{"formula": "SrPt4Ag", "sg": "F-43m, No. 216", "case": "keeping the CaPt4Ag lattice", "xc": "N12-SX", "computed VBM–CBM gap [eV]": 0.00}
{"formula": "ZrWGe", "sg": "P-62m, No. 189", "xc": "revTPSS", "computed VBM–CBM gap [eV]": 0.00}
{"formula": "fergusonite lanthanum niobate", "case": "ε_biax = +2.4% in the (001) plane, all other strains zero", "expt.": "unstrained LaNbO4 (monoclinic fergusonite, C2/c): band gap 4.35 eV (powder, UV-vis diffuse reflectance)", "xc": "HSE06 hybrid DFT", "computed VBM–CBM gap [eV]": 5.53}
{"formula": "TiMoN", "sg": "P4/nmm, No. 129", "xc": "HSEsol", "computed VBM–CBM gap [eV]": 0.00}
{"formula": "ordered Rb0.5K0.5Br", "sg": "Fm-3m, No. 225", "xc": "DFT-LDA", "computed VBM–CBM gap [eV]": 4.05}
{"formula": "TlSe-type In0.5Ga0.5Se", "xc": "r2SCAN meta-GGA", "remark": "doubtful: the gap is so narrow that the bands may be crossed or inverted", "computed VBM–CBM gap [eV]": 0.02}
{"formula": "Zn3BeN2O", "sg": "P4/mmm", "xc": "DFT (PBEsol)", "computed VBM–CBM gap [eV]": 0.00}
{"formula": "CsIrTe2", "sg": "R-3m, No. 166", "case": "uniaxial ε_[0001] = +2.25%, ε_⊥ = 0", "xc": "HSE06 hybrid DFT", "computed VBM–CBM gap [eV]": 1.58}
{"formula": "NbMo3", "sg": "P4/mmm, No. 123", "xc": "HSE06 hybrid DFT", "computed VBM–CBM gap [eV]": 0.00}
{"formula": "K2BeGeTe4", "sg": "I-4, No. 82", "case": "ε_biax = +3% in the (001) plane, all other strains zero", "xc": "HSE06 hybrid DFT", "computed VBM–CBM gap [eV]": 1.59}
{"formula": "InGa7Sb8", "sg": "F-43m", "xc": "HSE06 hybrid DFT", "computed VBM–CBM gap [eV]": 0.56}
{"formula": "CaMgIn", "sg": "P4/nmm, No. 129", "case": "under an applied pressure of 3 GPa", "xc": "r2SCAN+SOC", "computed VBM–CBM gap [eV]": 0.00}
{"formula": "ScAl2N3", "sg": "I-4m2, No. 119", "case": "under an applied pressure of 10 GPa", "xc": "DD-r2SCANH", "computed VBM–CBM gap [eV]": 4.16}
{"formula": "ordered Mg0.5Zn0.5O", "sg": "I4_1/amd, No. 141", "expt.": "Mg0.5Zn0.5O (alloy, P63mc): band gap 4.5 eV (film)", "xc": "HSE06 hybrid DFT", "computed VBM–CBM gap [eV]": 3.70}
{"formula": "La2Zn2PSbO2", "sg": "P4mm, No. 99", "case": "+1.5% strain applied along the [100] axis", "xc": "r2SCAN+SOC", "remark": "doubtful: the gap is so narrow that the bands may be crossed or inverted", "computed VBM–CBM gap [eV]": 0.14}
{"formula": "CsI2", "sg": "C2/m, No. 12", "case": "+2% (100) biaxial strain", "xc": "DD-r2SCANH", "computed VBM–CBM gap [eV]": 3.31}
{"formula": "barium cyanamide", "sg": "R-3m, No. 166", "xc": "PBEsol0", "computed VBM–CBM gap [eV]": 4.73}
{"formula": "Al3PAs2", "sg": "P3m1", "xc": "B1WC", "computed VBM–CBM gap [eV]": 2.35}
{"formula": "ilmenite-type MnNiO3", "case": "ε_biax = -3% in the (0001) plane, all other strains zero", "expt.": "MnNiO3 (rhombohedral, R-3): band gap 2.2 eV (nanostructure, UV-visible absorption)", "xc": "HSE06 hybrid DFT", "computed VBM–CBM gap [eV]": 3.64}
{"formula": "strontium tungstate", "sg": "P2/c, No. 13", "xc": "DD-RSH-CAM", "computed VBM–CBM gap [eV]": 6.01}
{"formula": "tantalum diboride", "sg": "P6_3/mmc, No. 194", "expt.": "TaB2 (phase not stated): band gap 0 eV (metallic, no gap)", "xc": "HISS", "computed VBM–CBM gap [eV]": 0.00}
{"formula": "ordered In0.25Ga0.75As", "sg": "I-42m, No. 121", "case": "under an applied pressure of 3 GPa", "expt.": "In0.25Ga0.75As (alloy, F-43m): band gap 1.18 eV (film, strained on GaAs, optical measurement)", "xc": "DD-PBE0", "computed VBM–CBM gap [eV]": 0.86}
{"formula": "Pt3Au2Cu", "sg": "P-3m1, No. 164", "case": "uniaxial ε_[1-100] = -1.5%, ε_⊥ = 0", "xc": "DFT (PBEsol)", "computed VBM–CBM gap [eV]": 0.00}
{"formula": "gallium(III) phosphide", "sg": "P4_2/mnm, No. 136", "expt.": "GaP (zinc blende, F-43m): band gap 2.26 eV (indirect)", "xc": "DD-r2SCANH+SOC", "computed VBM–CBM gap [eV]": 1.96}
{"formula": "manganese monoxide", "sg": "R3m, No. 160", "expt.": "MnO (manganosite, Fm-3m): band gap 3.6 eV", "xc": "PBEsol+SOC", "computed VBM–CBM gap [eV]": 0.00}
{"formula": "In2Al2PSb3", "sg": "Pmm2", "xc": "DFT-LDA", "computed VBM–CBM gap [eV]": 0.24}
{"formula": "Ca2RhCuN", "sg": "P4/mmm, No. 123", "xc": "DFT (PBEsol)", "computed VBM–CBM gap [eV]": 0.00}
{"formula": "W2CuAl5", "sg": "P4/mmm", "xc": "r2SCAN meta-GGA", "computed VBM–CBM gap [eV]": 0.00}
{"formula": "W3Si2", "sg": "P4/mbm", "xc": "HSE06 hybrid DFT", "computed VBM–CBM gap [eV]": 0.00}
{"formula": "SrPtCuZn", "sg": "R3m, No. 160", "case": "+0.8% strain applied along the [1-100] axis", "xc": "HSE06 hybrid DFT", "computed VBM–CBM gap [eV]": 0.00}
{"formula": "AlBN2", "sg": "P-4m2, No. 115", "xc": "DD-r2SCANH", "computed VBM–CBM gap [eV]": 4.73}
{"formula": "Zr2Zn2Sn", "sg": "Cmmm", "xc": "DFT-LDA", "computed VBM–CBM gap [eV]": 0.00}